r²SCAN gives Mo6CaLi2Se8 (P1, No. 1) a formation energy from the elements of -0.9 eV per atom.
r²SCAN gives Pd3Zr2Hf (P4mm, No. 99) a formation energy from the elements of -0.6 eV per atom.
r²SCAN predicts that Ta15C14 (Immm, No. 71) has a formation energy from the elements of -0.7 eV per atom.
r²SCAN predicts that Zr28Ti8In8Pb6SnC20Bi6 (Cm, No. 8) (no spin) has a formation energy from the elements of -0.7 eV per atom.
r²SCAN gives Ga23Sn2As23 (Pmm2) a formation energy from the elements of -0.4 eV per atom.
r²SCAN gives Be4ZrN4 (Cmcm) a formation energy from the elements of -1.3 eV per atom.
r2SCAN+rVV10 gives zinc-blende cadmium selenide (F-43m, No. 216) a formation energy from the elements of -0.7 eV per atom. Experiment gives CdSe (α, P63mc) a formation enthalpy of -141.9 kJ/mol (298.15 K, from vapour pressure at 813-1013 K, Knudsen effusion).
PBEsol gives antiperovskite SnLa3N a formation energy from the elements of -1.1 eV per atom.
r²SCAN predicts that Sr2NaSi2PN6 (P2_1/c, No. 14) has a formation energy from the elements of -1.2 eV per atom.
r²SCAN gives W6Ti12Pb2N21 (P-3, No. 147) a formation energy from the elements of -1.3 eV per atom.
r²SCAN gives InHf4N3 (P63/mmc) a formation energy from the elements of -1.5 eV per atom.
r2SCAN+U predicts that wurtzite manganese(II) oxide (P6_3mc, No. 186) has a formation energy from the elements of -2.0 eV per atom. Experiment gives MnO (Fm-3m) a formation enthalpy of -385.2 kJ/mol (powder, tabulated thermochemical value).
r2SCAN+rVV10 predicts that ordered GeSe1.5S0.5 (I2_12_12_1, No. 24) has a formation energy from the elements of -0.3 eV per atom.
r²SCAN gives WTiC2 (P6_3/mmc, No. 194) a formation energy from the elements of -0.6 eV per atom.
r²SCAN gives ScPt3 (P63/mmc) a formation energy from the elements of -1.1 eV per atom. In experiments on ScPt3 (Pm-3m), the formation enthalpy is -380 kJ/mol.
r2SCAN+U gives FeCuRb2F6 (Fm-3m, No. 225) a formation energy from the elements of -2.6 eV per atom.
r²SCAN predicts that W2NiPt3 (Pmm2) has a formation energy from the elements of -0.3 eV per atom.
r²SCAN gives TaCu2AgSe4 (Pma2, No. 28) a formation energy from the elements of -0.6 eV per atom.
LDA gives Tl2Cd4Hf6N3 (C2/m, No. 12) a formation energy from the elements of -0.9 eV per atom.
r²SCAN gives Tc3Sc2Ge (P6_3/mmc, No. 194) a formation energy from the elements of -0.5 eV per atom.
r2SCAN+rVV10 gives K4IrCuSn9 (P4/nmm) a formation energy from the elements of -0.2 eV per atom.
r²SCAN gives ReCaO4 (I4_1/amd, No. 141) a formation energy from the elements of -2.3 eV per atom.
r²SCAN gives TlGa2N3 (Cmc21) a formation energy from the elements of -0.1 eV per atom.
HSEsol gives Zn29PtTe24S6 (C2) (no spin) a formation energy from the elements of -0.6 eV per atom.
r²SCAN gives SrPt2As2 (I4/mmm) a formation energy from the elements of -0.7 eV per atom.
r²SCAN predicts that Nb2Mo2MnBeAlSi (Fmmm) has a formation energy from the elements of -0.3 eV per atom.
r²SCAN gives Al10Pd39IrLa6Ca4 (Pmm2, No. 25) a formation energy from the elements of -0.8 eV per atom.
r2SCAN+U gives Sc3MoO6 (R-3) a formation energy from the elements of -3.4 eV per atom.
r²SCAN predicts that GaAg4Pt4 (P-3m1, No. 164) has a formation energy from the elements of -0.2 eV per atom.
r2SCAN+rVV10 predicts that BiPt5Pd2 (I4/mmm, No. 139) has a formation energy from the elements of -0.1 eV per atom.
r²SCAN predicts that Sn14Ni16Zr15Sb2 (I-42m, No. 121) has a formation energy from the elements of -0.7 eV per atom.
r2SCAN+rVV10 gives KSc4Zr4Nb2C9F2 (R3m) a formation energy from the elements of -1.3 eV per atom.